Simulation summary

PET-OMat-S (machine-learned potential) run on A15 V3Si in Pm-3n finished: volume = 13 Å³/atom; vs experiment: volume = 13.15 Å³/atom (diffraction)
HISS run on Nb₃Ru₂Mo₂ in R3̄m, #166 finished: volume = 16 Å³/atom
vdW-DF2 run on AmBi in R3̄m, #166 finished: volume = 38 Å³/atom
DFT (r2SCAN) run on GeSc₂Se₂Te₂ in R3̄m, #166 finished: volume = 30 Å³/atom
EAM (force field) run on Pt₂Cu₃Al₅ in P4/mmm, #123, [110] axis strained uniaxially by +3.6% (remark: doubtful: it relaxed to a cell whose proportions differ from the given one's by over 8%) finished: volume = 15 Å³/atom
DFT (r2SCAN) run on Zn₄SiGe₃O₁₂ in Cm, #8 finished: volume = 13 Å³/atom
DFT (PBEsol) run on ordered In₀.₅Ga₀.₅Sb in P4/mmm, #123, [110] axis strained uniaxially by +1% finished: volume = 26 Å³/atom
DFT (r2SCAN) run on Be₆CdHgTe₈ in F4̄3m, #216 finished: volume = 26 Å³/atom
PET-OMAD-S+D3(BJ) (machine-learned potential) run on LiHS in Pmc2₁, #26 finished: volume = 14 Å³/atom; vs experiment: volume = 15.81 Å³/atom (diffraction)
r²SCAN+D3(BJ) run on B₃N₂P in Fmm2, #42 finished: volume = 12 Å³/atom
vdW-DF run on RuIr in P3̄m1, #164, (0001) in-plane biaxial strain of -2% finished: volume = 14 Å³/atom
BEEF-vdW run on PbSnZnSe₃ in I4mm, #107 finished: volume = 28 Å³/atom
PBEsol+U run on LaMnSbO₆ in P312, #149 finished: volume = 13 Å³/atom
SevenNet-l3i5 (machine-learned potential) run on ScAlSi₂ in P3̄m1, #164 finished: volume = 18 Å³/atom
PET-OMAD-S (machine-learned potential) run on Sr₃Sb₂O₈ in R3̄m, #166, (0001) in-plane biaxial strain of -1% finished: volume = 15 Å³/atom
DFT (PBEsol) run on WPd₂Pt in I4/mmm, #139, (001) in-plane biaxial strain of +4.5% finished: volume = 15 Å³/atom
r²SCAN+rVV10 run on Sc4PtNi2Ge in R-3m finished: volume = 17 Å³/atom
DFT (r2SCAN) run on AgLuS₂ in R3̄m, #166 finished: volume = 21 Å³/atom
DFT (PBEsol) run on CuInSeS in P1, #1, ordered, space group P1, 58% unlike pairs finished: volume = 22 Å³/atom
DFT (r2SCAN) run on Heusler Cu₂MnSn, parallel spin configuration finished: volume = 15 Å³/atom; vs experiment: Cu2MnSn (Fm-3m): volume = 14.72 Å³/atom (diffraction)
PET-OMat-S (machine-learned potential) run on Nb3Mn5Co3Zn in P3m1, -0.75% uniaxial strain along [0001] finished: volume = 13 Å³/atom
HSE06+D3(BJ) run on TiWS₂Se₂ in P3̄m1, #164, (0001) in-plane biaxial strain of +1% finished: volume = 19 Å³/atom
rev-vdW-DF2 run on Sb₂Te₃ in P3̄m1, #164, [11̄00] axis strained uniaxially by +3% finished: volume = 34 Å³/atom; vs experiment: unstrained Sb2Te3 (R-3m): volume = 31.97 Å³/atom (302 K, diffraction)
CHGNet 0.3.0 (machine-learned potential) run on VTaSiC₃ in P3m1, #156 finished: volume = 12 Å³/atom